Computed values

When C10H2F2O2S2 [#15] is calculated with SevenNet-0+D3(BJ) (machine-learned potential), the shear modulus (Hill average) is 3.06 GPa, the Young's modulus (Hill average) is 8.20 GPa and the Poisson's ratio (Hill average) is 0.342. When CoNi2Pd2 [#139] is calculated with MACE-MPA-0 (machine-learned potential), the bulk modulus is 189 GPa. We ran PBEsol on cubic spinel Ge2SiN4 (biaxial ε∥ = -0.75%, (001) plane) and found that its density is 5.846 g/cm³, its mean distance to the nearest neighbour is 1.845 Å, its shortest distance from N to its first shell of neighbours is 1.793 Å, its longest distance from N to its first shell of neighbours is 1.996 Å and its strain normal to the (001) plane is 0.585 %. When LaCdGa2Al4 [#123] is calculated with MACE-MPA-0 (machine-learned potential) (remark: doubtful: it relaxed to a cell whose proportions differ from the given one's by over 8%), the volume is 21 Å³ per atom. We ran r²SCAN on Ti4ZrC2Se [#187] and found that its formation energy is -0.9 eV per atom. We ran r²SCAN+rVV10 on CuN2 [#166] and found that its volume is 9 Å³ per atom. We ran r²SCAN on orthorhombic FeSi2 (biaxial ε∥ = -3%, (100) plane) and found that its volume is 12 Å³ per atom. In the lab, unstrained FeSi2 (Cmce) shows a volume of 12.54 Å³/atom (diffraction). We ran HSE06 on MgTe [P42/mnm] (+0.5% uniaxial strain along [100]) and found that its computed smallest direct gap is 3.283 eV, its median energy of the optical transitions is 6.048 eV, its energy relative to the unstrained cell is 0.014 meV/atom and its uniaxial stress, positive in tension is 0.032 GPa. As measured, unstrained MgTe (F-43m) has a band gap of 3.6 eV. We ran PBEsol on CdHgZn2Te4 [Pm] (-1.2% biaxial strain in the (001) plane) and found that its hole mass (harmonic mean over directions) is 0.116 m_e, its energy relative to the unstrained cell is 2.278 meV/atom and its mean in-plane stress, positive in tension is -0.931 GPa. We ran PBEsol on UMo6S8 [#148] (biaxial ε∥ = +3%, (10-10) plane) and found that its computed band gap is 0.0 eV. We ran LDA on Na2HgF6 [Fm-3m] and found that its formation energy is -1.7 eV per atom. When Mg2CuGaSe4 [#82] (external pressure of 6 GPa) is calculated with HSE06, the onset of strong absorption (10 per μm) is 3.634 eV, the reflectance at 589 nm is 17.58 %, the refractive index at 589 nm is 2.444, the extinction coefficient at 589 nm is 0.000, the refractive index at 193 nm is 2.547 and the extinction coefficient at 193 nm is 1.369. We ran HSE06+D3 on ScSbSe3 [#11] (biaxial ε∥ = -0.8%, (001) plane) and found that its computed smallest direct gap is 1.495 eV, its hole mass (harmonic mean over directions) is 0.653 m_e, its energy relative to the unstrained cell is 1.067 meV/atom and its mean in-plane stress, positive in tension is -0.772 GPa. We ran WC on LaW2SiGeC [#99] (same cell size and shape as LaCr2SiGeC) and found that its density of states within about 0.2 eV of the Fermi level is 0.547 states/eV per atom. When K2YBiS4 [P2/m] is calculated with r²SCAN, the bulk modulus is 45 GPa. We ran LDA on CoCu [P3m1] and found that its density of states within about 0.2 eV of the Fermi level is 0.699 states/eV per atom, its mean Fermi velocity is 3.791 10⁵ m/s, its spin polarisation near the Fermi level is -50.32 %, its largest spin moment on one atom is 1.542 μB, its magnetocrystalline anisotropy (positive for an easy axis) is 0.084 meV/atom and its magnetocrystalline anisotropy per volume (positive for an easy axis) is 1.234 MJ/m³.